Computed values

Zr2CuPdAl2 (C2/m) / r2SCAN / degree of spin polarisation around EF 12.29 % / highest zone-center phonon frequency of the computed cell 428.2 cm^-1 / maximum site-projected spin moment 0.709 μ_B
Nb2PtAu (I4/mmm) / HSE06 / min. optical phonon freq. at Γ (imag. as negative) 49.86 cm^-1
SrHfO3 (Imma) / r2SCAN / ρ_calc 7.624 g/cm³ / mean distance to the closest neighbouring atom 2.165 Å / unit-cell parameter a 5.791 Å / lattice constant b 8.136 Å / lattice parameter c 5.809 Å / average of the 6 shortest interatomic distances from the Hf site 2.079 Å; vs experiment: SrHfO3 (orthorhombic perovskite, Pnma): density = 7.6 g/cm³
Se (C2/m), at 4 GPa / LDA (remark: doubtful) / DOS within ~0.2 eV of EF 0.326 states/eV per atom / average band velocity magnitude at EF 6.755 10⁵ m/s
BaZnSi (P63/mmc) / HSE06 (remark: without LO-TO splitting) / top zone-centre optical mode 260 cm^-1
Mg2PtAg (Fm-3m) / PET-OMAD-S (machine-learned potential) / bulk modulus B0 93 GPa
Mg3Hf5Zr (Cm) / PBEsol / calculated bandgap 0.0 eV
HfCoGe2Si2 (R3m) / SevenNet-l3i5 (machine-learned potential) (remark: without LO-TO splitting) / top zone-centre optical mode 409 cm^-1
Ge4AsP3 (I4mm) / HSEsol / calculated bandgap 0.0 eV
GaAl5As6 (C222) / HSE12 / calculated bandgap 2.3 eV
YOF (P4/nmm) / HISS / calculated bandgap 5.2 eV; vs experiment: YOF (R-3m): band gap = 7.2 eV (powder)
Ba4Hf3TiO12 (Amm2) / MACE-MPA-0 (machine-learned potential) / VRH shear modulus G 90.56 GPa / Young's modulus (Voigt–Reuss–Hill average) 224.8 GPa / Poisson's ratio (Voigt–Reuss–Hill average) 0.241 / longitudinal sound speed in the polycrystalline material 5.935 km s⁻¹ / speed of sound (shear waves, polycrystal) 3.465 km s⁻¹ / θD from elastic constants 468.3 K
Ba2TiSnS6 (R-3) / HSE06 / mean atomic volume 24 Å³/atom
zinc-blende ZnS (F-43m) / QSGW / calculated bandgap 4.2 eV; vs experiment: band gap = 3.6 eV (β, 0 K)
Ba5Sb4O15 (P-3m1) / r2SCAN+D3(BJ) / mean atomic volume 14 Å³/atom
NaAuBaSe2 (P2/c) / r2SCAN (remark: without LO-TO splitting) / top zone-centre optical mode 235 cm^-1